DFT results

In experiments on NiLa (Cmcm), a = 3.907, b = 10.81, c = 4.396 Å (on the paper's own axes). Within vdW-DF3-opt2, NiLa (Cmcm) is found to have a lattice constant a of 3.814 Å, a lattice constant b of 10.724 Å and a lattice constant c of 4.345 Å.
Experimentally, SnCaSiO5 (C2/c) has a = 6.668 Å (X-ray diffraction, on the paper's own axes). Within revPBE, malayaite (SnCaSiO<sub>5</sub>) is found to have a lattice constant a of 6.879 Å, a lattice constant b of 9.023 Å, a lattice constant c of 7.330 Å and a cell angle β of 113.89 degrees.
Experimentally, AuHf (P4/nmm) has a = 3.46 Å (TiCu type (B11)). AuHf (P4/nmm) was studied in BLYP, where its lattice constant a equals 3.572 Å and its lattice constant c equals 6.467 Å.
As measured, HfSi (Pnma) has a = 6.889, b = 3.772, c = 5.223 Å (diffraction, on the paper's own axes). Within r2SCAN meta-GGA, FeB-type HfSi is found to have a lattice constant a of 6.870 Å, a lattice constant b of 3.769 Å and a lattice constant c of 5.225 Å.
In experiments on AlMnCu2 (Fm-3m), a = 5.937 Å (L2_1 Heusler). Within r2SCAN0, L21 AlMnCu<sub>2</sub> is found to have a lattice constant a of 5.999 Å.
Measurements on Sc5Ge3 (P63/mcm) find a = 7.94, c = 5.88 Å (hexagonal). Within rVV10, Sc<sub>5</sub>Ge<sub>3</sub> (P6<sub>3</sub>/mcm) is found to have a lattice constant a of 7.983 Å and a lattice constant c of 5.912 Å.
As measured, NiTe2 (P-3m1) has a = 3.855, c = 5.267 Å (295 K, powder X-ray diffraction). Within BEEF-vdW, CdI2-type NiTe<sub>2</sub> is found to have a lattice constant a of 3.916 Å and a lattice constant c of 5.468 Å.
ErCl<sub>3</sub> (C2/m) was studied in SCAN, where its lattice constant a equals 6.791 Å, its lattice constant b equals 11.695 Å, its lattice constant c equals 6.486 Å and its cell angle β equals 109.37 degrees.
Measurements on KInTe2O6 (Pnma) find a = 13.304, b = 5.834, c = 8.251 Å (298 K, diffraction, on the paper's own axes). Within LAK, KInTe<sub>2</sub>O<sub>6</sub> (Pnma) is found to have a lattice constant a of 13.568 Å, a lattice constant b of 5.877 Å and a lattice constant c of 8.406 Å.
When ZnGdCsTe3 (Cmcm) is measured, a = 4.416, b = 16.715, c = 11.699 Å (153 K, diffraction, on the paper's own axes). ZnGdCsTe<sub>3</sub> (Cmcm) was studied in PBE+D3, where its lattice constant a equals 4.378 Å, its lattice constant b equals 16.686 Å and its lattice constant c equals 11.618 Å.
When InYBa2Te5 (Cmc21) is measured, a = 4.514, b = 20.087, c = 14.093 Å (153 K, diffraction, on the paper's own axes). InYBa<sub>2</sub>Te<sub>5</sub> (Cmc2<sub>1</sub>) was studied in rVV10, where its lattice constant a equals 4.597 Å, its lattice constant b equals 20.428 Å and its lattice constant c equals 14.324 Å.
When TaV2 (Fd-3m) is measured, a = 7.16 Å (diffraction). C15 TaV2 (Fd-3m) was studied in rev-vdW-DF2, where its lattice constant a equals 7.087 Å.